First-principles data

Ni5Pd2Pt in Pmm2, neutral platinum vacancy (VPt), 32-atom supercell by DFT (r2SCAN) -> near-Fermi-level density of states (DOS, window half-width ≈ 0.4 eV) 0.997 states/eV per atom, spin polarization P close to the Fermi level -68.44 %, total spin magnetic moment of the cell 20.16 μ_B, maximum site-projected spin moment 0.962 μ_B
SnSrO3 (11-20) surface in R-3c, 8.6 Å slab by r2SCAN+D3(BJ)-ATM -> IP 6.4 eV; vs measured: SnSrO3 (Pnma): ionisation energy = 7.923 eV (film, 11 nm, in situ UPS)